Compound; Symmetry; Case; Method; Remark; Result; experiment
D019 Mn3Ge; -; +1.6% biaxial strain in the (0001) plane; r²SCAN; -; "electronic density of states near the Fermi level (within about 0.2 eV) 0.746 states/eV per atom; spin polarisation near the Fermi level -37.34 %; largest local spin magnetic moment μ_spin 3.679 Bohr magnetons; strain energy 3.107 meV per atom; average in-plane stress (σxx + σyy)/2 (tensile > 0) 1.897 GPa"; unstrained Mn3Ge (hexagonal, breathing kagome, P63/mmc): ordered moment = 2.2 μB (for Mn, 10 K, polarized neutron diffraction)
tetragonal Ag1 Al5 Nb1 Ti1; P4/mmm; on the lattice of TiNbCuAl5; r²SCAN+rVV10; -; electronic density of states near the Fermi level (within about 0.2 eV) 0.690 states/eV per atom; -
rhombohedral Au1 Cu2 Pd1; R3m; -; AM05; -; "electronic density of states near the Fermi level (within about 0.2 eV) 0.395 states/eV per atom; average Fermi velocity 7.487 10⁵ m/s"; -
MgHfFe4; F-43m; -; LDA; -; "electronic density of states near the Fermi level (within about 0.2 eV) 0.881 states/eV per atom; spin polarisation near the Fermi level 13.44 %; largest local spin magnetic moment μ_spin 1.557 Bohr magnetons"; -
hexagonal C1 In1 Nb1 Ta1; P-6m2; -; MS0; -; electronic density of states near the Fermi level (within about 0.2 eV) 0.394 states/eV per atom; -
tetragonal O1 Ta1; P4/nmm; -; LDA (VWN); -; "electronic density of states near the Fermi level (within about 0.2 eV) 0.601 states/eV per atom; average Fermi velocity 4.274 10⁵ m/s"; -
orthorhombic Cu1 Ru3 Ti4; Pmmm; -; GGA-PBEsol; -; "electronic density of states near the Fermi level (within about 0.2 eV) 0.624 states/eV per atom; G_VRH 74.59 GPa; aggregate Young's modulus Y (VRH) 199.8 GPa; VRH Poisson's ratio 0.340; longitudinal wave speed cL in a polycrystal 6.111 km/s; transverse wave speed cT in a polycrystalline solid 3.012 km/s"; -
WPt2SSe5; P3m1; -; r²SCAN; -; electronic density of states near the Fermi level (within about 0.2 eV) 0.133 states/eV per atom; -
rhombohedral Cr1 F6 Mg1; R-3; -; PBEsol+SOC; -; "electronic density of states near the Fermi level (within about 0.2 eV) 0.866 states/eV per atom; largest local spin magnetic moment μ_spin 1.899 Bohr magnetons; largest orbital moment magnitude on any atom 0.108 Bohr magnetons"; -
tetragonal Al3 Mo1 Sc4; I4/mmm; -; SCAN; -; electronic density of states near the Fermi level (within about 0.2 eV) 0.420 states/eV per atom; -
cubic Al1 Si1 W6; Pm-3; -; LDA; -; electronic density of states near the Fermi level (within about 0.2 eV) 0.430 states/eV per atom; -
trigonal Ca2 La1 S3; P-3m1; -; PBEsol+SOC; -; electronic density of states near the Fermi level (within about 0.2 eV) 0.260 states/eV per atom; -
hexagonal Au2 Pd3 Sr1; P6/mmm; -; MS-B86bl; -; electronic density of states near the Fermi level (within about 0.2 eV) 0.649 states/eV per atom; -
ScRh2Si2; I4/mmm; -; LDA; -; electronic density of states near the Fermi level (within about 0.2 eV) 0.415 states/eV per atom; -
A15 Mo3Si; -; on the lattice of Ti3Si; HSE06; -; electronic density of states near the Fermi level (within about 0.2 eV) 0.397 states/eV per atom; -
tetragonal Li1 O1; P42/mmc; -; r²SCAN; -; "electronic density of states near the Fermi level (within about 0.2 eV) 0.140 states/eV per atom; isotropically averaged Drude plasma energy 5.989 eV; c-axis Drude plasma frequency 10.24 eV; orientation-averaged ρλ product 13.58 10⁻¹⁶ Ω m²; ρλ perpendicular to the c-axis 55.87 10⁻¹⁶ Ω m²; ρ0 × λ (∥ c) 5.404 10⁻¹⁶ Ω m²"; -
cubic Co2 Mo1; Fd-3m; -; LDA; -; "electronic density of states near the Fermi level (within about 0.2 eV) 1.727 states/eV per atom; spin polarisation near the Fermi level -9.50 %; largest local spin magnetic moment μ_spin 0.322 Bohr magnetons"; -
hexagonal Co1 In2 Zr6; P-62m; -; LDA; -; electronic density of states near the Fermi level (within about 0.2 eV) 1.324 states/eV per atom; -
VMnGa; I4mm; -; LDA; -; "electronic density of states near the Fermi level (within about 0.2 eV) 1.025 states/eV per atom; average Fermi velocity 2.136 10⁵ m/s; G_VRH 100.3 GPa; aggregate Young's modulus Y (VRH) 261.1 GPa; elastic stiffness c11 346.3 GPa; elastic stiffness c12 163.1 GPa"; -
rhombohedral Co2 Pd1 Sn4; R-3m; +2.25% biaxial strain in the (0001) plane; r²SCAN; -; "electronic density of states near the Fermi level (within about 0.2 eV) 0.637 states/eV per atom; strain energy 10.90 meV per atom; average in-plane stress (σxx + σyy)/2 (tensile > 0) 3.968 GPa"; -
tetragonal Au1 Mg3 Pt2; P4/mmm; -; SCAN; -; electronic density of states near the Fermi level (within about 0.2 eV) 0.221 states/eV per atom; -
YCu5Sb; P4/mmm; on the lattice of YPd5Sb; v2-sregTM; -; electronic density of states near the Fermi level (within about 0.2 eV) 0.530 states/eV per atom; -
TiFeNiAl; F-43m; -; HSE06; doubtful; "electronic density of states near the Fermi level (within about 0.2 eV) 0.205 states/eV per atom; spin polarisation near the Fermi level 94.13 %; largest local spin magnetic moment μ_spin 1.627 Bohr magnetons"; -
tetragonal Pd1 Ti1; P4/nmm; on the lattice of TiAg; GGA-PBEsol; -; "electronic density of states near the Fermi level (within about 0.2 eV) 1.163 states/eV per atom; average Fermi velocity 2.280 10⁵ m/s; isotropically averaged Drude plasma energy 3.941 eV; ωp (basal plane) 4.142 eV; c-axis Drude plasma frequency 3.504 eV; orientation-averaged ρλ product 10.83 10⁻¹⁶ Ω m²"; -
SnSi3; P-6m2; on the lattice of GeSi3; r²SCAN; -; electronic density of states near the Fermi level (within about 0.2 eV) 0.111 states/eV per atom; -
orthorhombic Hf2 N1 Ti1; Immm; -; LDA; -; "electronic density of states near the Fermi level (within about 0.2 eV) 0.649 states/eV per atom; average Fermi velocity 3.216 10⁵ m/s"; -
rhombohedral Ba1 Pd1 Zn2; R-3m; +1.2% biaxial strain in the (0001) plane; r²SCAN+SOC; -; "electronic density of states near the Fermi level (within about 0.2 eV) 0.550 states/eV per atom; average Fermi velocity 5.265 10⁵ m/s; strain energy 3.052 meV per atom; average in-plane stress (σxx + σyy)/2 (tensile > 0) 1.702 GPa"; -
Ni2CuTi; I4/mmm; -; SCAN; -; "electronic density of states near the Fermi level (within about 0.2 eV) 0.421 states/eV per atom; average Fermi velocity 4.174 10⁵ m/s"; -
Cu3Au-type VIr3; -; +3% uniaxial strain along [001]; HSE06; -; "electronic density of states near the Fermi level (within about 0.2 eV) 0.351 states/eV per atom; average Fermi velocity 6.465 10⁵ m/s; σ_uniaxial (tensile > 0) 13.63 GPa"; -
tetragonal Cu2 La1 Y1; P4/mmm; -; HISS+SOC; -; electronic density of states near the Fermi level (within about 0.2 eV) 0.553 states/eV per atom; -
Sn3C; P63mc; -; GGA-PBEsol; -; electronic density of states near the Fermi level (within about 0.2 eV) 0.490 states/eV per atom; -
monoclinic Ag1 Si1; P21/m; on the lattice of MgSi; LDA; -; "electronic density of states near the Fermi level (within about 0.2 eV) 0.229 states/eV per atom; average Fermi velocity 8.915 10⁵ m/s"; -